First-principles data

## orthorhombic Pu$_2$Al$_3$Si$_4$ (Cmce, no. 64), (1 3 1) surface
r²SCAN results
surface energy: 1.11 J m⁻²

## orthorhombic Y$_3$GaO$_6$ (Cmc2$_1$, no. 36)
HSEsol results
theoretical E$_g$^dir: 5.62 eV
theoretical E$_g$ (with SOC): 5.47 eV
calculated density: 5.57 g/cm^3
formation energy with respect to competing phases: 3 meV per atom
experiment: band gap 5.49 eV (powder, UV-visible absorption)

## orthorhombic BiInSe$_3$ (Pnma, no. 62)
r2SCAN+rVV10 results
formation energy: -0.56 eV atom⁻¹

## tetragonal ThPd$_2$Ge$_2$ (I4/mmm, no. 139)
r²SCAN results
calculated density: 10.35 g/cm^3
formation energy with respect to competing phases: -50 meV per atom
cohesive energy E$_c$: 5.21 eV atom⁻¹
DOS at E$_F$: 0.42 per eV per atom

## cubic rhodium monosilicide (P2$_1$3, no. 198)
r²SCAN results
mean E$_{vac}$ for a set of vacancies: 1.16 eV

## cubic Y$_4$Ge$_3$ (I$\bar{4}$3d, no. 220), (3 2 1) surface
r²SCAN results
surface energy: 1.30 J m⁻²

## hexagonal Zr$_6$CuBi$_2$ (P$\bar{6}$2m, no. 189), (21$\bar{3}$0) surface
r²SCAN results
surface energy: 1.51 J m⁻²

## Heusler Ni$_2$TiSn
r2SCAN+rVV10 results
shear modulus G: 49 GPa
elastic modulus (E): 134 GPa

## skutterudite Sn3Ir2Se3 (R-3)
r2SCAN+rVV10 results
shear modulus G: 62 GPa
elastic modulus (E): 156 GPa

## orthorhombic TlAc$_3$O$_6$ (Cmc2$_1$, no. 36)
G0W0 from r2SCAN results
minimum direct gap from r²SCAN-based G₀W₀: 3.46 eV
offset of the smallest direct gap above the band gap in G0W0 starting from r2SCAN: 0.09 eV

## monoclinic Cu$_3$POSe$_3$ (Cm, no. 8)
HSE results
theoretical bandgap: 1.39 eV

## cubic Y$_{16}$Zn$_7$SnS$_{32}$ (P$\bar{4}$3m, no. 215)
r2SCAN, harmonic results
lowest optical phonon frequency ω$_{opt}$(Γ) in r2SCAN (< 0 if imaginary): 54 cm⁻¹
r2SCAN maximum zone-center phonon frequency without the nonanalytic correction: 336 cm⁻¹
lowest cell-doubling phonon frequency (r2SCAN, negative if imaginary): 37 cm⁻¹
frequency of the most unstable phonon mode from r2SCAN (negative, or 0 if all modes are stable): 0 cm⁻¹
maximum phonon frequency (r2SCAN): 347 cm⁻¹
phonon DOS centroid (r2SCAN): 191 cm⁻¹